DFT results

Within r2SCAN, Rb2KCoH6 [#225] is found to have a volume of 14.6 Å^3/atom.
Y2Pt3ZnSn4 [#115] was studied in r2SCAN, where its volume equals 21.6 Å^3/atom.
Rb3ReO5 [#152] was studied in r2SCAN, where its volume equals 19.4 Å^3/atom.
Within r2SCAN, Mg2Rh2IrZn5 [P4/mbm] is found to have a volume of 15.1 Å^3/atom.
Within r2SCAN+rVV10, C12H15FN2O4 [C2] is found to have a volume of 8.2 Å^3/atom.
Ba3Ce2UAs6 [C2/m] was studied in r2SCAN+rVV10, where its volume equals 30.7 Å^3/atom.
Experiment gives InVO4 (Cmcm) a volume of 13.53 Å³/atom (diffraction). Within r2SCAN, InVO4 [C2/m] is found to have a volume of 13.1 Å^3/atom.
Experimentally, C6H5Cl3KNO5Ru (P-1) has a volume of 14.51 Å³/atom (200 K, diffraction). C6H5Cl3KNO5Ru [#2] was studied in r2SCAN+rVV10, where its volume equals 13.9 Å^3/atom.